Calculations on rock salt yttrium mononitride in Fm-3m with PET-OMat-S (machine-learned potential) yield a V/N of 15 Å³ per atom. Experimentally, it has a volume of 14.65 Å³/atom (diffraction).
Calculations on Mg3GeO in Pm-3m with r²SCAN+D3(BJ) yield a V/N of 14 Å³ per atom.
With r²SCAN-L, we obtain for PtPd2 in Cmcm (-1.5% uniaxial strain along [001]) a V/N of 15 Å³ per atom.
Calculations on SnCu2Cl6 in R3 (biaxial ε∥ = -3%, (0001) plane) with HSE06+D3(BJ) yield a V/N of 22 Å³ per atom.
Calculations on ZnMgTe2 in P-4m2 with PET-OMAD-S+D3(BJ) (machine-learned potential) yield a V/N of 29 Å³ per atom.
Calculations on NbHfO4 in I-4m2 with AM05 yield a V/N of 13 Å³ per atom.
Calculations on PtAu in P4/nmm (4 + 4 superlattice) with r2SCAN yield a V/N of 16 Å³ per atom.
Calculations on AlHf2 in I4/mcm with PBEsol yield a V/N of 20 Å³ per atom.
With LDA, we obtain for 3R-silver gallate a V/N of 12 Å³ per atom. Measurements on AgGaO2 (Pna21) find a volume of 13.59 Å³/atom (293 K, diffraction).
Calculations on Ti2W2Ta in I4/mmm with EAM (force field) yield a V/N of 17 Å³ per atom.
With mBEEF, we obtain for ZrPtPd2 in P4/mmm a V/N of 16 Å³ per atom.
With PET-MAD-S 1.6+D3(BJ) (machine-learned potential), we obtain for t-hafnium dioxide (biaxial ε∥ = -1.2%, (100) plane) a V/N of 11 Å³ per atom. When unstrained HfO2 (P21/c) is measured, the volume is 11.53 Å³/atom (diffraction).
Calculations on P2SSe2 in R-3m with LDA yield a V/N of 19 Å³ per atom.
Calculations on CuBiW2O8 in P1 (+0.5% biaxial strain in the (001) plane) with PET-MAD-S 1.6 (machine-learned potential) yield a V/N of 13 Å³ per atom. Measurements on unstrained CuBiW2O8 (P1) find a volume of 13.12 Å³/atom (diffraction).
With PBEsol+D3(BJ)-ATM, we obtain for MgTe in F-43m a V/N of 32 Å³ per atom. In the lab, MgTe (P63mc) shows a volume of 33.00 Å³/atom (diffraction).
Calculations on CdRb2Cs2P2 in R-3m with PET-MAD-S 1.6 (machine-learned potential) yield a V/N of 43 Å³ per atom.